DFT results

With HSE06 hybrid DFT, we obtain for ZnGa2O4 spinel an aggregate shear modulus of 88.9 GPa, a Young's modulus of a randomly oriented polycrystal of 232 GPa, a polycrystalline Poisson's ratio ν of 0.303, an elastic stiffness constant C11 of 271 GPa, an elastic stiffness constant C12 of 159 GPa and an elastic stiffness constant C13 of 159 GPa. Experimentally, ZnGa2O4 (Fd-3m) has a Young's modulus of 227 GPa (polycrystal).
Calculations on orthorhombic Mo2C with r2SCAN meta-GGA yield an energy required to separate the solid into free neutral atoms of 6.42 eV/atom. Experimentally, Mo2C (β, hexagonal, P63/mmc) has a cohesive energy of 7.18 eV per atom (atomization energy from thermochemical data at 298 K).
Calculations on zincblende CuCl [No. 216] (structure relaxed with r2SCAN+D4) with r2SCAN meta-GGA (remark: of the electrons alone, at long wavelengths) yield a refr. index of 2.13 and a Δn of 0.000. In the lab, CuCl (F-43m) shows a refractive index of 2 (zincblende, single crystal, n0).
Calculations on spinel Co3O4 with vdW-DF2 yield a spin contribution to the Co magnetic moment of 2.21 μB. In experiments on it, the ordered moment is 3.4 μB (spinel, for Co, neutron diffraction).
With r2SCANh, we obtain for B35 FeGe a volume of 15.3 Å³ per atom. When FeGe (P213) is measured, the volume is 12.89 Å³/atom (diffraction).
With SCAN, we obtain for Zr2SnC MAX phase [No. 194] an aggregate shear modulus of 88.5 GPa, a Young's modulus of a randomly oriented polycrystal of 219 GPa, a polycrystalline Poisson's ratio ν of 0.240, an elastic stiffness constant C11 of 246 GPa, an elastic stiffness constant C12 of 73.4 GPa and an elastic stiffness constant C13 of 93.6 GPa. Experimentally, Zr2SnC (P63/mmc) has a Young's modulus of 178 GPa (211 MAX phase).
With MS2, we obtain for rocksalt CaS a volume of 23.0 Å³ per atom. Experimentally, CaS (Fm-3m) has a volume of 23.03 Å³/atom (diffraction).
With r2SCAN+D4, we obtain for D8m Cr5Si3 a unit-cell edge length a of 9.133 angstrom and a lattice parameter c of 4.615 angstrom. In experiments on it, a = 9.16, c = 4.64 Å (tetragonal).